In the lab, SrTe (Fm-3m) shows a smallest direct gap of 3.6 eV (optical spectroscopy). At the GW (G0W0 from HSE06) level, CsCl-type SrTe (Pm-3m) shows a calculated minimum direct band gap of 1.596 eV.
When InS (β, orthorhombic) is measured, the smallest direct gap is 2.58 eV. At the r2SCAN+D3(BJ) level, rhombohedral InS (R$\bar{3}$m, rhombohedral) shows a calculated minimum direct band gap of 1.208 eV.
At the HSE06 hybrid DFT level, cubic WN$_{2}$ (Fd$\bar{3}$m, cubic) shows a calculated minimum direct band gap of 1.431 eV.
According to B3LYP, rhombohedral In$_{3}$GaAlN$_{5}$ (R3m, rhombohedral) ((10$\bar{1}$0)-plane biaxial strain: +3%) has a calculated minimum direct band gap of 1.217 eV, an E(ε) − E(0) of 22.12 meV per atom and an average of the two in-plane principal stresses (tension taken as positive) of 8.177 GPa.
According to mBJ, rhombohedral MgZnSSe (R3m, rhombohedral) has a calculated minimum direct band gap of 3.077 eV.
At the DFT (PBEsol) level, trigonal MgCdZnO$_{3}$ (P3m1, trigonal) (external pressure of 10 GPa) shows a calculated minimum direct band gap of 0.554 eV.
At the r2SCAN meta-GGA level, Mg2Y2Cu2As3P (Cm) shows a calculated minimum direct band gap of 0.517 eV.
At the r2SCAN meta-GGA level, orthorhombic GaO (Immm, orthorhombic) shows a calculated minimum direct band gap of 2.337 eV.
At the r2SCAN meta-GGA level, orthorhombic KHO (Cmc2$_{1}$, orthorhombic) shows a calculated minimum direct band gap of 4.581 eV.
According to DSH, hexagonal Mg$_{3}$BN$_{3}$ (P6$_{3}$/m, hexagonal) (external pressure of 3 GPa) has a calculated minimum direct band gap of 4.379 eV.
According to GW (G0W0 from HSE06), trigonal CdZn$_{3}$Se$_{2}$Te$_{2}$ (P3m1, trigonal) has a calculated minimum direct band gap of 1.221 eV.
According to HSE06 hybrid DFT, tetragonal Ag$_{2}$CdSiSe$_{4}$ (I$\bar{4}$2m, tetragonal) has a calculated minimum direct band gap of 1.444 eV.
At the N12-SX level, MgHfO3 (R-3) (on the lattice of CdHfO3) shows a calculated minimum direct band gap of 6.493 eV.
According to MVS, chalcopyrite ZnSiN$_{2}$ (external pressure of 2.5 GPa) has a calculated minimum direct band gap of 4.047 eV.
According to HSE06 hybrid DFT, rhombohedral ZrSi$_{2}$N$_{4}$ (R3m, rhombohedral) (in the ZrGe$_{2}$N$_{4}$ lattice) has a calculated minimum direct band gap of 2.890 eV.
At the r2SCANh level, tetragonal MgAgP (P4/nmm, tetragonal) shows a calculated minimum direct band gap of 0.437 eV.
According to r2SCAN meta-GGA, hexagonal SrZnOTe (P6$_{3}$mc, hexagonal) has a calculated minimum direct band gap of 2.480 eV.
According to mBEEF, BeHg3TeS3 (R3m) (-2.4% uniaxial strain along [1-100], other dimensions held) has a calculated minimum direct band gap of 0.864 eV.
According to GW (G0W0 from PBEsol), orthorhombic CN$_{2}$OS$_{2}$ (P2$_{1}$2$_{1}$2$_{1}$, orthorhombic) (external pressure of 1 GPa) has a calculated minimum direct band gap of 4.596 eV.
At the evGW@r2SCAN level, orthorhombic KTlS$_{3}$ (Cmc2$_{1}$, orthorhombic) (+3.38% shear, axes [001] and [010]) shows a calculated minimum direct band gap of 2.465 eV.
According to mBJ, monoclinic PbC$_{2}$O$_{4}$ (C2/c, monoclinic) has a calculated minimum direct band gap of 4.235 eV.
At the optB88-vdW level, rhombohedral Rb$_{4}$CsH$_{5}$ (R$\bar{3}$m, rhombohedral) shows a calculated minimum direct band gap of 2.290 eV.
According to mTASK, tetragonal AgCuSc$_{2}$S$_{4}$ (I$\bar{4}$2m, tetragonal) has a calculated minimum direct band gap of 2.181 eV.
According to HSE06 hybrid DFT, RbNaZnO2 (C2/c) has a calculated minimum direct band gap of 3.394 eV.
According to Hartree-Fock, tetragonal Rb$_{3}$NbO$_{4}$ (I4/mmm, tetragonal) has a calculated minimum direct band gap of 8.910 eV.
According to HSE06 hybrid DFT, tetragonal MgBeSn$_{2}$As$_{4}$ (I$\bar{4}$, tetragonal) has a calculated minimum direct band gap of 1.245 eV.
In experiments on unstrained MgSe (zinc blende, F-43m), the band gap is 4.05 eV (300 K). At the M06-2X level, wurtzite MgSe ((11$\bar{2}$0)-plane biaxial strain: -0.75%) shows a calculated minimum direct band gap of 5.808 eV.
At the HSE06 hybrid DFT level, tetragonal RbNaLi$_{2}$Se$_{2}$ (P4mm, tetragonal) (in the RbNaLi$_{2}$S$_{2}$ lattice) shows a calculated minimum direct band gap of 3.198 eV.
At the HSE06 hybrid DFT level, AlInSe2 (Cm) shows a calculated minimum direct band gap of 1.740 eV.
At the mBJ level, cubic Hf$_{3}$SiO$_{8}$ (P$\bar{4}$3m, cubic) shows a calculated minimum direct band gap of 6.119 eV.
According to HISS, trigonal YSc$_{3}$C$_{2}$Se$_{2}$ (P3m1, trigonal) (in the YSc$_{3}$C$_{2}$S$_{2}$ lattice) (remark: doubtful) has a calculated minimum direct band gap of 1.482 eV.
In the lab, Ca3N2 (α, anti-bixbyite, Ia-3) shows a band gap of 1.55 eV. At the r2SCAN meta-GGA level, hexagonal Ca$_{3}$N$_{2}$ (P6$_{3}$/mmc, hexagonal) shows a calculated minimum direct band gap of 1.802 eV.